{"compound": "Al₂BaSi₂", "space_group": "#139", "method": "r2SCAN", "bulk modulus [GPa]": 50}
{"compound": "Zr4O", "space_group": "R-3", "method": "PBEsol", "bulk modulus [GPa]": 131}
{"compound": "Hf₁₅NiO₃₂", "space_group": "#1", "method": "r2SCAN", "bulk modulus [GPa]": 209}
{"compound": "AlGaSb₂", "space_group": "#160", "method": "PBEsol", "bulk modulus [GPa]": 53}
{"compound": "SrTe₂", "space_group": "#140", "method": "r2SCAN+rVV10", "bulk modulus [GPa]": 37}
{"compound": "1T-platinum diselenide", "space_group": "#164", "method": "r2SCAN+rVV10", "bulk modulus [GPa]": 46}
{"compound": "Nb₃AsTe₃", "space_group": "#176", "method": "r2SCAN", "bulk modulus [GPa]": 72}
{"compound": "Cd₃O₂S", "space_group": "#9", "method": "r2SCAN+rVV10", "bulk modulus [GPa]": 91}
{"compound": "Hf₄N₃", "space_group": "#166", "method": "r2SCAN", "bulk modulus [GPa]": 236}
{"compound": "CrPd5As", "space_group": "P4/mmm", "method": "r2SCAN", "bulk modulus [GPa]": 160}
{"compound": "Pb₂PO₄I", "space_group": "#14", "method": "r2SCAN", "bulk modulus [GPa]": 28}
{"compound": "AlPd₅", "space_group": "#62", "method": "r2SCAN", "bulk modulus [GPa]": 178}
{"compound": "BaO₂·8H₂O", "space_group": "#15", "method": "r2SCAN", "bulk modulus [GPa]": 37}
{"compound": "Nb₃HfC₄", "space_group": "#221", "method": "r2SCAN", "bulk modulus [GPa]": 295}
{"compound": "LaPtO3", "space_group": "Pbcm", "method": "r2SCAN", "bulk modulus [GPa]": 117}
{"compound": "Ga₂CoF₉", "space_group": "#12", "method": "r2SCAN", "bulk modulus [GPa]": 110}
{"compound": "BeHf₆Sb₂", "space_group": "#189", "method": "r2SCAN+rVV10", "bulk modulus [GPa]": 130}
{"compound": "rock-salt ScAs", "space_group": "Fm-3m", "method": "r2SCAN", "bulk modulus [GPa]": 92}
{"compound": "Sb₄Se₃S₃", "space_group": "#26", "method": "r2SCAN+rVV10", "bulk modulus [GPa]": 30}
{"compound": "Be₃ZnO₄", "space_group": "#121", "method": "r2SCAN", "bulk modulus [GPa]": 202}
{"compound": "Y4In2O9", "space_group": "P21/c", "method": "r2SCAN", "bulk modulus [GPa]": 87}
{"compound": "Ta₈B₁₁", "space_group": "#63", "method": "r2SCAN", "bulk modulus [GPa]": 310}
{"compound": "Al₃Co₄Si", "space_group": "#123", "method": "r2SCAN", "bulk modulus [GPa]": 201}
{"compound": "Ti₄SiN₃", "space_group": "#194", "method": "r2SCAN", "bulk modulus [GPa]": 232}
{"compound": "AuScGe", "space_group": "#186", "method": "r2SCAN+rVV10", "bulk modulus [GPa]": 117}
{"compound": "FeAsS", "space_group": "P21/c", "method": "r2SCAN", "bulk modulus [GPa]": 152, "expt.": "bulk modulus 123 GPa (powder, synchrotron X-ray diffraction in a diamond anvil cell to 28.2 GPa)"}
{"compound": "Ir₄Ni", "space_group": "#87", "method": "r2SCAN", "bulk modulus [GPa]": 338}
{"compound": "full-Heusler BiAuSr₂", "method": "r2SCAN", "bulk modulus [GPa]": 38}
{"compound": "Na2BaMnV2O8", "space_group": "P-3", "method": "r2SCAN+U", "bulk modulus [GPa]": 74}
{"compound": "Sc5Ru4Au", "space_group": "P4/mmm", "method": "PBEsol", "bulk modulus [GPa]": 148}
{"compound": "TlRhLu₂", "space_group": "#123", "method": "r2SCAN+rVV10", "bulk modulus [GPa]": 92}
{"compound": "Sc₂Ba₂O₅", "space_group": "#46", "method": "r2SCAN", "bulk modulus [GPa]": 108}